- monoclinic SnZrSSe₃ in Cm: r²SCAN+rVV10 energy of formation -0.99 eV/atom
- hexagonal Ti₂PSn in P6₃/mmc: DFT-LDA bulk modulus 124 GPa
- cubic AlNiPdHf in F4̄3m: GGA-PBEsol (remark: without LO-TO splitting) top optical phonon 259 cm-1
- Ag5Pd5Sn2 in Pmmm, Pmmm order with 67% unlike pairs: vdW-DF3-opt2 density of states within about 0.4 eV of the Fermi level 0.332 states/eV per atom
- cubic Pt₄MnSc in F4̄3m: SevenNet-0 (machine-learned potential) volume 17.4 Å³/atom
- cubic barium iron tantalate in Fm3̄m, P4/mmm configuration, 100% heteroatomic pairs: r²SCAN (remark: not the ground state) largest spin moment on one atom 4.130 μB, energy relative to the P4/mmm order with 33% unlike pairs -32.33 meV/atom
- Zr4AuC2As in P-6m2: r²SCAN volume 16.8 Å³/atom
- monoclinic Hg₃PI₃ in Pm: r²SCAN volume 36.5 Å³/atom
- trigonal Ta₂Li₂SeS₃ in P3m1: MACE-MPA-0 (machine-learned potential) shear modulus (Hill average) 43.67 GPa, Young's modulus (Hill average) 107.7 GPa, elastic constant C11 168.1 GPa, elastic constant C12 64.07 GPa, elastic constant C13 21.90 GPa, elastic constant C33 94.58 GPa
- tetragonal ScLuSi in I4/mmm, -3% (001) biaxial strain, out-of-plane dimension fixed: r²SCAN density of states within about 0.2 eV of the Fermi level 1.014 states/eV per atom, mean in-plane stress, positive in tension -6.225 GPa
- rhombohedral CeNF in R3̄m: r²SCAN (remark: doubtful) mean electron mass 6.25 m_e
- Ca2Ti2SnO8 in C2/m, -3% uniaxial strain along [001]: DFT-LDA (remark: doubtful) hole mass (harmonic mean over directions) 2.436 m_e
- rhombohedral AlBi₂RuO₆ in R3̄: BEEF-vdW net moment 0.10 μB/atom
- Hg3MgS4 in Amm2, +3.6% shear strain between [001] and [010]: HSE calculated smallest direct gap 1.108 eV, energy relative to the unstrained cell 2.767 meV/atom, shear stress 0.976 GPa
- rhombohedral ZnRu₄Cr₃ in R3̄m: PET-OMat-S (machine-learned potential) lowest optical phonon at the zone centre (negative if imaginary) 96.66 cm⁻¹
- tetragonal PtScNS in P4/mmm: HSE calculated band gap 0.00 eV
- cubic CoMn₂Cr in Fm3̄m, (110) biaxial strain, ε = +1.6%: r²SCAN mean in-plane stress, positive in tension 0.734 GPa
- hexagonal In₅PdY₃ in P6̄2m, [11̄00] axis strained uniaxially by +0.75%: r²SCAN mean transverse strain -0.207 %
- monoclinic SnBePAs in Cc: r²SCAN energy of formation -0.28 eV/atom
- C4H12F4O2Se2Sn2 in P-1, at 4 GPa: r²SCAN+D3(BJ) lowest optical phonon at the zone centre (negative if imaginary) 64.34 cm⁻¹
- rhombohedral TaAu₃S₃Te in R3m: GGA-PBEsol energy of formation -0.33 eV/atom
- rhombohedral ordered In₀.₂₅Ga₀.₇₅Ni in R3̄m: r²SCAN-L density of states within about 0.2 eV of the Fermi level 0.445 states/eV per atom
- AgCu7O4 in C2/m: PBEsol0 calculated smallest direct gap 2.567 eV
- orthorhombic In₄NAs₃ in Pmm2, (001) biaxial strain, ε = -0.75%: GGA-PBEsol density of states within about 0.2 eV of the Fermi level 0.057 states/eV per atom, energy relative to the unstrained cell 0.732 meV/atom, mean in-plane stress, positive in tension -0.581 GPa
- monoclinic GaIn₂Sb₃ in C2/m, ordered, space group Immm: rev-vdW-DF2 density of states within about 0.4 eV of the Fermi level 0.586 states/eV per atom
- MnAu2Sn in Fm-3m, +1.5% uniaxial strain along [111]: DFT-LDA orbital moment of the most magnetic element 0.003 μB, energy relative to the unstrained cell 0.805 meV/atom, uniaxial stress, positive in tension 1.041 GPa
- trigonal Ga₃NP₂ in P3m1: r²SCAN lattice constant a 3.648 Å, lattice constant c 17.91 Å, density 4.586 g/cm³, mean distance to the nearest neighbour 2.158 Å
- tetragonal silver gallium ditelluride in P4̄m2: mBEEF volume 30.6 Å³/atom; vs experimental value: AgGaTe2 (I-42d): volume 29.51 Å³/atom (diffraction)
- trigonal VInBaF₆ in P3m1, all spins aligned parallel: DFT-LDA net moment 0.22 μB/atom
- TaTiP in Pnma: r²SCAN energy of formation -0.99 eV/atom
- tetragonal SnBa₆SiO₂ in P4/mmm: HSE calculated band gap 0.00 eV
- Ag2SO3 in P21/c: HSE calculated band gap 3.53 eV; vs experimental value: optical gap 3.31 eV (powder, UV-vis diffuse reflectance)